[PBEsol] TaW₂N₃ [P6̄m2], point defect V(N)× (next to 3 Ta and 3 W), 24-atom supercell, referenced to the pure elements (remark: doubtful: it includes the strain energy of another functional's geometry): formation energy = 2.0 eV
[MACE-MPA-0 (machine-learned potential)] Pb₃STe₂ [I4/mmm]: VRH shear modulus G = 19.72 GPa, E_VRH = 50.50 GPa, C11 = 62.98 GPa, C12 = 36.27 GPa, C13 = 14.13 GPa, C33 = 90.49 GPa
[LDA] In3Al2As5 [R3m], (11-20) surface, 6.3 Å film (remark: doubtful: it includes the strain energy of another functional's geometry): surface energy γ = 0.7 J m-2
[PBE+D3(BJ)] 6R-tantalum disulfide, two-dimensional (2D) nanosheet, 4-layer-thick film (remark: doubtful): workfunction = 5.9 eV [measured: TaS2 (P63/mmc): work function 5.6 eV]
[PBEsol] In₄GaAs₂Sb₃ [Cm]: volume = 31 A^3/atom
[PET-MAD-S 1.6 (machine-learned potential)] MgGeN2 [R3m]: C44 = 65.79 GPa, Poisson's ratio νH in the Hill approximation = 0.249, polycrystalline longitudinal sound velocity = 7.529 km/s, speed of sound (shear waves, polycrystal) = 4.350 km/s, Debye temperature from elastic constants = 629.0 K
[MACE-MPA-0 (machine-learned potential)] Sn₄Ge₂HfSiO₁₆ [Fmmm]: bulk modulus K = 189 GPa
[LDA] WS2 [P63/mmc], sheet, 2 layers: electron affinity = 4.2 eV [measured: WS2 (R3m): electron affinity 3.62 eV (film, 1 layer, inverse photoemission with UPS)]
[MEAM (force field)] TiCo₅ [R32]: highest Gamma-point phonon wavenumber of the calculated cell = 312.3 1/cm, enthalpy of mixing ΔH_mix with respect to pure P63/mmc titanium and P63/mmc cobalt = -175.0 meV atom⁻¹
[r2SCAN] TaNbC [P3m1], vanadium on the Nb site, substitution level 1/9: DOS within ~0.4 eV of EF = 0.316 states/eV per atom
[PBEsol] Sr₄Pt₃AuAs₄ [Pmm2], point defect V(As)× (site 3 of 4), 24-atom host supercell: DOS within ~0.4 eV of EF = 0.458 states/eV per atom
[SevenNet-0 (machine-learned potential)] BaSi2 [P6/mmm], (11-20) surface, 8.2 Å film: surface energy γ = 0.3 J m-2
[r2SCAN] Zr₃Mo₃Si₂ [R32], biaxially strained by -2% in the (0001) plane ({111} in cubic notation): DOS within ~0.4 eV of EF = 0.924 states/eV per atom
[PBEsol0] CdCl2-type CoCl2 [R-3m], sheet, 1 layer: magnetic moment per atom = 1.0 μB/atom
[MEAM (force field)] L12 Fe₃Pt(111) surface, 8.5 Å thin film: surface energy γ = 2.3 J m-2
[PBEsol] GeSiO₄ [C222₁], point defect Bi(Ge), substitution level 1/4: lattice parameter along the a axis = 7.081 angstrom, lattice constant b = 7.248 angstrom, c = 7.356 angstrom, average of the 4 shortest interatomic distances from the doping site = 2.106 angstrom, relative variation of the volume per atom = 7.535 %
[PBEsol] löllingite-type ruthenium diarsenide(100) surface, 5.4 Å thin film: surface energy γ = 2.3 J m-2
[PBEsol] Sn₂GeSeTe₂ [P3m1]: theoretical maximum bandgap in the neighbourhood of the Fermi energy = 0.269 eV, theoretical highest occupied to lowest unoccupied eigenvalue gap = 0.269 eV
[optB86b-vdW] CaGaGeH [P3m1], (11-20) surface, 8.3 Å film: ionisation energy = 4.3 eV
[HSE06@PBE] SnSeS(110) surface [Imma], 8.1 Å thin film: electron affinity = 5.0 eV
[PBEsol] Pb₂SeTe(100) surface [C2/m], 21.7 Å thin film: mean NN distance = 3.022 angstrom, film thickness t from the outermost nuclear positions = 20.70 angstrom, shortest interatomic distance = 2.856 angstrom
[r²SCAN+D4] MgHg₂S₂Se(112̄0) surface [P3m1], 8.4 Å thin film: electron affinity = 4.4 eV
[LAK] W₃S₄Se₂ [Cm]: directional harmonic mean hole mass ⟨1/mh*⟩⁻¹ = 0.708 m_0
[WC] titanium dioxide, slab model of the (110) surface, film thickness ~13 Å: ionisation energy = 7.4 eV